{"formula": "rhombohedral NdAlO₃", "measured": "a = 5.321, c = 12.916 Å (powder XRD)", "xc": "DFT (PBEsol)", "a [Å]": 5.328, "c-axis lattice parameter [Å]": 12.863}
{"formula": "AgBiP₂Se₆", "sg": "No. 148", "measured": "band gap = 1.6 eV (an indirect gap, at 20 K, by optical transmission, on a thin flake)", "xc": "vdW-DF3-opt2", "theoretical band gap [eV]": 1.07}
{"formula": "full-Heusler Ni₂NbGa", "measured": "a = 5.956 Å (experimental value quoted from Waki et al.)", "xc": "r2SCAN+rVV10", "a [Å]": 5.916}
{"formula": "Na3Sn2ClF6", "sg": "R-3c", "xc": "revPBE", "mean atomic volume [Å3/atom]": 20.2}
{"formula": "scheelite-type BaWO4", "sg": "I41/a", "measured": "formation enthalpy = -1703 kJ/mol, or -2.942 eV/atom (298 K)", "xc": "SCAN", "E_form [eV/atom]": -2.88}
{"formula": "LuCoC₂", "sg": "No. 38", "xc": "r2SCAN0", "m_spin(Co) [μB]": 1.03}
{"formula": "hcp Y", "sg": "P63/mmc", "xc": "r2SCAN0", "m_spin(Y) [μB]": 0.41}
{"formula": "Si2ON2", "sg": "Cmc21", "measured": "a = 8.872, b = 5.492, c = 4.849 Å (diffraction, on the paper's own axes)", "xc": "DFT (PBEsol)", "a [Å]": 8.919, "b-axis lattice constant [Å]": 5.518, "c-axis lattice parameter [Å]": 4.865}
{"formula": "cubic Cu₃N", "measured": "a = 3.814 Å (anti-ReO3 type, 130 K)", "xc": "PBE+D3", "a [Å]": 3.782}
{"formula": "AgSbO3", "sg": "Fd-3m", "case": "on the r2SCAN structure", "measured": "band gap = 2.3 eV (powder, spectroscopic ellipsometry)", "xc": "r2SCAN0", "theoretical band gap [eV]": 3.21}
{"formula": "rutile CrO2", "sg": "P42/mnm", "xc": "r2SCAN+rVV10", "m_spin(Cr) [μB]": 1.82}
{"formula": "Tl6SI4", "sg": "P4/mnc", "measured": "formation enthalpy = -595 kJ/mol (at 298 K, by electromotive force measurements)", "xc": "r2SCAN+rVV10", "E_form [eV/atom]": -0.65}
{"formula": "MnNi", "sg": "No. 123", "measured": "volume = 11.89 Å³/atom (diffraction)", "xc": "B3LYP", "mean atomic volume [Å3/atom]": 13.4}
{"formula": "B2 ZrRu", "sg": "No. 221", "measured": "formation enthalpy = -150 kJ/mol (calorimetry)", "xc": "revPBE+D3", "E_form [eV/atom]": -0.68}
{"formula": "hexagonal perovskite Ba₅Ta₄O₁₅", "xc": "DFT (r2SCAN)", "ε_inf": 4.39}
{"formula": "monazite SmPO₄", "measured": "volume = 11.85 Å³/atom (diffraction)", "xc": "r2SCAN+D3", "mean atomic volume [Å3/atom]": 11.8}
{"formula": "C15 ScCo₂", "measured": "formation enthalpy = -97.5 kJ/mol (give or take 0.022, by direct synthesis calorimetry)", "xc": "revPBE+D3", "E_form [eV/atom]": -0.40}
{"formula": "MoI₂", "sg": "No. 64", "measured": "a = 15.803, b = 12.562, c = 12.562 Å (diffraction, on the paper's own axes)", "xc": "hybrid DFT (HSE06)", "remark": "it relaxed far from the starting structure", "a [Å]": 17.398, "b-axis lattice constant [Å]": 12.780, "c-axis lattice parameter [Å]": 12.773}
{"formula": "B1 SrTe", "xc": "vdW-DF2", "elastic constant C33 [GPa]": 71.6, "elastic constant C44 [GPa]": 15.3, "elastic constant C66 [GPa]": 15.3}
{"formula": "AlB2-type LuB₂", "sg": "No. 191", "measured": "volume = 11.26 Å³/atom (diffraction)", "xc": "PBE+D3", "mean atomic volume [Å3/atom]": 10.9}
{"formula": "CsCl-type ZrCo", "measured": "volume = 16.29 Å³/atom (diffraction)", "xc": "DFT (r2SCAN)", "mean atomic volume [Å3/atom]": 16.5}
{"formula": "Cs₂Cd₃Te₄", "sg": "No. 72", "measured": "volume = 37.08 Å³/atom (diffraction)", "xc": "AM05", "mean atomic volume [Å3/atom]": 38.9}
{"formula": "Mg₂Cu", "sg": "No. 70", "measured": "a = 9.07 Å (oF48, on the paper's own axes)", "xc": "r2SCANh", "a [Å]": 5.237, "b-axis lattice constant [Å]": 8.987, "c-axis lattice parameter [Å]": 18.156}
{"formula": "SrCrO₄", "sg": "No. 14", "measured": "formation enthalpy = -1435 kJ/mol (monoclinic)", "xc": "vdW-DF2", "E_form [eV/atom]": -2.76}